Calculated properties

According to HSE06, SrAl2O4 in No. 5 has a calculated minimum direct energy gap of 6.12 eV and a calculated electronic band gap Eg with SOC included of 5.97 eV. When SrAl2O4 (P21) is measured, the band gap is 6.5 eV.
According to HSE06, Sc6IrO12 in No. 148 has a calculated minimum direct energy gap of 2.13 eV.
At the r2SCAN+rVV10 level, the In4As3Se(213) surface in No. 121 shows a surface energy of 0.50 J m⁻².
At the r2SCAN level, the YZr4N5(310) surface in No. 87 shows a surface energy of 1.48 J m⁻².
At the r2SCAN level, UCo2Ga in No. 194 shows a theoretical density of 11.51 g/cm^3, an E_compound − E_competing phases of 61 meV/atom, a cohesive energy Ec of 4.62 eV per atom and a N(EF) of 1.13 per eV per atom.
At the r2SCAN level, Sc3PdGa3 in No. 63 shows an enthalpy of formation of -0.71 eV per atom.
At the r2SCAN level, LiInSi2O6 in No. 15 shows a modulus of elasticity in shear of 62 GPa and a Young's modulus of 157 GPa.
According to r2SCAN, the double perovskite La2CoIrO6(011) surface has a surface energy of 1.34 J m⁻².
According to Boltzmann equation in PET-MAD, on a structure that the potential relaxed and DFT didn't, PbGa2S4 in No. 125 (temperature: 300) has a mean relative phonon linewidth at 300 K (BTE, machine-learning potential) of 8.63 %.
At the r2SCAN level, the LiScO2(001) surface in No. 141 shows a surface energy of 0.97 J m⁻².
According to r2SCAN, the (010) surface of Fe3Al2Si3 in P-1 (no spin) has a surface energy of 2.00 J m⁻².
According to TASK, K4GeSe4 in No. 218 has a calculated Eg^dir − Eg (TASK) of 0.01 eV.
At the r2SCAN level, BaSiO3 in No. 2 shows a volume of 16.2 Å³ per atom.
According to r2SCAN, the (101) surface of CaRh2Si in Pnma has a workfunction of 2.77 eV.
According to an optimally tuned hybrid (PBE-based, with a spin-orbit correction), Ag2MgGeO4 in No. 82 has a calculated direct–fundamental bandgap difference (optimally tuned hybrid functional) of 0.22 eV.
According to HSE06, ScIn3S6 in No. 141 has a calculated minimum direct energy gap of 1.85 eV.